DFT results

compound; space group; system; functional; remark; result; measured
MoPd3; No. 139; -; PBEsol; -; volume 14.5 Å³/atom; -
Sc2Zr2Si3GeAs4; No. 42; -; r2SCAN; -; "density 5.463 g/cm³; mean distance to the nearest neighbour 2.675 Å; lattice constant a 7.258 Å; lattice constant b 7.265 Å; lattice constant c 16.81 Å; mean distance from Ge to its 8 nearest neighbours 2.740 Å"; -
β-MoSi2; P6222; -2.4% biaxial strain in the (10-10) plane; r2SCAN; without LO-TO splitting; highest zone-center phonon frequency 457 cm-1; unstrained MoSi2 (I4/mmm): highest zone-centre phonon = 440 cm⁻¹ (Raman scattering)
Y2Sc2AlN5; No. 160; -; r2SCAN; without LO-TO splitting; highest zone-center phonon frequency 666 cm-1; -
Ba2SrCl6; No. 189; -; PET-OMAD-S+D3(BJ) (machine-learned potential); -; "shear modulus (Hill average) 19.73 GPa; Young's modulus (Hill average) 51.36 GPa; elastic constant C11 70.43 GPa; elastic constant C12 34.92 GPa; elastic constant C13 29.53 GPa; elastic constant C33 61.62 GPa"; -
Ba2ZnO3; No. 15; -; MACE-MPA-0 (machine-learned potential); -; formation energy -2.31 eV/atom; -
2H-ScCuO2; No. 194; +2% strain applied along the [0001] axis; r2SCAN; -; mean transverse strain -0.674 %; -
CsCdBiBr6; No. 149; -; LDA; -; bulk modulus 12 GPa; -